Simulation summary

Formula  Space group  System  Theory  Remark  Result  measured
Li2O  Fm-3m  Sc substituting for Li, 1 in 32  TASK  -  calculated largest energy gap near the Fermi level 5.280 eV; calculated HOMO-LUMO energy gap ΔEHL 0.000 eV  undoped Li2O (Fm-3m): band gap 8.0 eV (single crystal)
Pd3Ni (100)  I4/mmm  film 3.8 angstroms in thickness  PET-OMat-S (machine-learned potential)  -  surface energy per unit area 1.52 J m⁻²  -
TaMo (100)  P4/nmm  film 9.6 angstroms in thickness  r2SCAN  -  workfunction 3.84 eV  -
KFeAgF6 (100)  C2  film 8.8 angstroms in thickness  HSE06  -  net magnetization 0.44 μ_B/atom  -
GeTe  Fmmm  -  rVV10  doubtful: it relaxed to a cell whose proportions differ from the given one's by over 8%  atomic volume 29.1 Å³ per atom  GeTe (Fm-3m): volume 27.27 Å³/atom (diffraction)
Nb3In (110)  P4/mmm  film 4.8 angstroms in thickness  optB86b-vdW  -  calculated band gap 0.00 eV  bulk Nb3In (Pm-3n): band gap 0 eV (a metal, no gap)
BiTaO4  P-1  -  HSE06  -  calculated largest energy gap near the Fermi level 4.195 eV; calculated HOMO-LUMO energy gap ΔEHL 4.195 eV  band gap 3.06 eV (powder, UV-vis diffuse reflectance)
MnPd4Cu4  -  (110)-oriented film, ≈11-Å-thick layer with the outermost Cu substituted by Zn, indices in the ordered crystal's lattice basis  PBEsol  -  net magnetization 0.49 μ_B/atom  -
PuPd2Si2  Fmmm  neutral silicon vacancy, 30-atom supercell, referenced to the pure elements  SevenNet-l3i5 (machine-learned potential)  -  energy of formation 0.89 eV  -
ScPt2Zn  P4/mmm  neutral zinc-on-platinum antisite defect, 32-atom simulation cell  LDA  -  electronic density of states near the Fermi level (within about 0.4 eV) 0.311 states/eV per atom  -
Sr2Ni4SnAs3  P-4m2  lead at the tin position, on 1 of 4 sublattice sites  HSE06  -  electronic density of states near the Fermi level (within about 0.4 eV) 0.431 states/eV per atom  -
Ca6O5F  C2/m  sulfur at the oxygen position (site 3 of 3), on 1 of 15 sublattice sites  LDA  -  electronic density of states near the Fermi level (within about 0.4 eV) 0.199 states/eV per atom  -
double perovskite LiLa2NbO6 (010)  -  film 8.6 angstroms in thickness  SevenNet-l3i5+D3(BJ) (machine-learned potential)  -  surface energy per unit area 1.23 J m⁻²  -
ordered Ga0.2Al0.8N (110)  I4/m  film 9.1 angstroms in thickness  vdW-DF3-opt2  doubtful: it includes the strain energy of another functional's geometry  surface energy per unit area 2.33 J m⁻²  -
Y4AuAsSe2  P2/m  neutral yttrium vacancy (next to 2 As, 1 Au and 3 Se), 32-atom supercell, referenced to the pure elements  PET-OMat-S (machine-learned potential)  -  energy of formation 2.62 eV  -
Zr5Mo (101)  P4/mmm  film 12.7 angstroms in thickness  HSE06  doubtful: the cells may differ in a second way, such as a distortion that only some of them made, so their differences needn't come from the stated change  workfunction 3.34 eV  -